Calculated properties

crystal & symmetry & case & lab value & functional & remark & average volume per atom [Å3/atom] \\
\hline
Cu$_{2}$TlSe$_{2}$O$_{10}$ & No. 12 & +3% biaxial strain in the (001) plane & - & DFT-LDA & - & 14 \\
LiCuIn$_{2}$Se$_{4}$ & No. 82 & - & - & DFT (PBEsol) & - & 25 \\
MgCd$_{3}$Se$_{4}$ & No. 38 & - & - & DFT (PBE) & - & 29 \\
Zn$_{3}$S$_{2}$Se & No. 156 & -1% biaxial strain in the (0001) plane & - & Stillinger-Weber (force field) & - & 21 \\
Mn$_{3}$GaN & No. 221 & - & volume = 11.85 Å³/atom (diffraction) & r2SCAN meta-GGA & doubtful & 13 \\
SiGe$_{7}$ & No. 215 & - & - & DFT (PBEsol) & - & 23 \\
delafossite YCuO$_{2}$ & No. 166 & -0.5% uniaxial strain along [0001] & - & DFT (PBEsol) & - & 15 \\
SrBi2Ta2O9 & I4/mmm & - & volume = 13.85 Å³/atom (diffraction) & DFT (PBEsol) & - & 13 \\
Ca2Hg3Si & R-3m & - & - & PET-OMAD-S (machine-learned potential) & - & 23 \\
HgZn$_{2}$SeTe$_{2}$ & No. 156 & at 6 GPa & - & DFT (PBEsol) & - & 26 \\
TiPtSe$_{4}$ & No. 164 & +1% biaxial strain in the (0001) plane & - & rev-vdW-DF2 & - & 22 \\
WPt$_{3}$ & No. 139 & -0.75% biaxial strain in the (001) plane & - & PET-OMat-S (machine-learned potential) & - & 15 \\
GaIn$_{2}$BN$_{4}$ & No. 156 & - & - & PET-OMAD-S (machine-learned potential) & - & 12 \\
MoO3-II & P21/m & -0.8% uniaxial strain along [010] & unstrained MoO3 (Pnma): volume = 12.69 Å³/atom (diffraction) & rVV10 & - & 13 \\
FeS & No. 129 & at 2 GPa & FeS (P4/nmm) at ambient pressure: volume = 16.98 Å³/atom (diffraction) & DFT (PBEsol) & doubtful & 15 \\
Pt$_{3}$S$_{2}$Se$_{4}$ & No. 8 & +2% uniaxial strain along [001] & - & DFT-LDA & - & 18 \\
NaLiMn$_{2}$S$_{4}$ & No. 6 & -3% biaxial strain in the (001) plane & - & DFT (PBE) & - & 21 \\
Ba$_{3}$Ti$_{2}$SnO$_{9}$ & No. 38 & +2.4% uniaxial strain along [001] & - & rigid-ion Morse (force field) & doubtful & 13 \\
zinc-blende AlN & - & +0.8% uniaxial strain along [111] & unstrained AlN (P63mc): volume = 10.43 Å³/atom (diffraction) & PW91 & - & 11 \\
ZrTiSi4 & Amm2 & - & - & DFT (PBE) & - & 16 \\
TaW & Cmmm & - & - & DFT (PBE) & - & 17 \\
SrNi$_{4}$Ge$_{2}$ & No. 140 & - & - & DFT (PBE) & - & 15 \\
beta-Si$_{3}$N$_{4}$ & No. 176 & - & volume = 10.40 Å³/atom (295 K, diffraction) & DFT (PBEsol) & - & 10 \\
InTaO$_{2}$ & No. 166 & at 5 GPa & - & PET-OMAD-S (machine-learned potential) & - & 14 \\